## ZrOSe (P-4m2)
PBE results
remark: doubtful: it relaxed to a cell whose proportions differ from the given one's by over 8%
directional harmonic mean hole mass ⟨1/m_h*⟩⁻¹: 0.573 m_e

## hexagonal close-packed aluminium
PBEsol results
volume: 16.4 Å^3/atom
measured: Al (Fm-3m): volume 16.60 Å³/atom (diffraction)

## silver vanadium aluminum oxide (Ag₄VAl₃O₈) (R3̄m, #166)
PBE+U results
volume: 11.2 Å^3/atom

## ordered Ge₀.₅Sn₂.₅N₄ (F4̄3m, #216)
PBEsol results
crystallographic density D_x: 7.293 g/cc
mean nearest-neighbour distance: 2.055 angstrom
unit cell dimension a: 8.916 angstrom
average distance from the Sn site to the atoms in its nearest-neighbour shell: 2.164 angstrom

## TaW (Cmmm), -1.2% biaxial strain in the (001) plane
PET-OMat-S (machine-learned potential) results
strain energy: 4.699 meV/atom
mean in-plane normal stress in the tension-positive convention: -3.722 GPa

## Ga₃NPAs (P3m1, #156), -1.2% (112̄0) biaxial strain
PBE results
unit cell dimension a: 3.718 angstrom
unit-cell parameter c: 9.122 angstrom
crystallographic density D_x: 4.949 g/cc
mean nearest-neighbour distance: 2.188 angstrom
shortest N–neighbor distance in the first coordination shell: 1.964 angstrom
longest N–X distance (X = first-shell neighbor): 2.241 angstrom

## ordered GaP₀.₅As₀.₅ (Cmm2, #35), -2% [100] uniaxial strain
PET-MAD-S 1.6+D3(BJ) (machine-learned potential) results
volume: 20.9 Å^3/atom

## ordered ZnS₀.₅Se₀.₅ (P3m1, #156), -1.5% (0001) biaxial strain
PET-OMat-S (machine-learned potential) results
strain energy: 4.012 meV/atom
mean in-plane normal stress in the tension-positive convention: -2.006 GPa

## alpha-quartz-type gallium orthoarsenate (P3₁21, #152), -0.8% (101̄0) biaxial strain
PBEsol results
volume: 13.7 Å^3/atom
measured: unstrained GaAsO4 (P3121): volume 13.61 Å³/atom (173 K, diffraction)

## YSc2In3N6 (C2/m), +1% biaxial strain in the (010) plane
PW91 results
remark: doubtful
directional harmonic mean hole mass ⟨1/m_h*⟩⁻¹: 0.567 m_e

## hafnium tungsten nitride (HfW₂N₃) (P2/m, #10), under 10 GPa
PBEsol results
density of states within about 0.4 eV of the Fermi energy: 0.500 states/eV per atom

## La-Ir-In compound La₂IrIn₈ (P4/mmm, #123), +2.4% (001) biaxial strain
PBEsol results
volume: 25.0 Å^3/atom
measured: unstrained La2IrIn8 (P4/mmm): volume 24.79 Å³/atom (293 K, diffraction)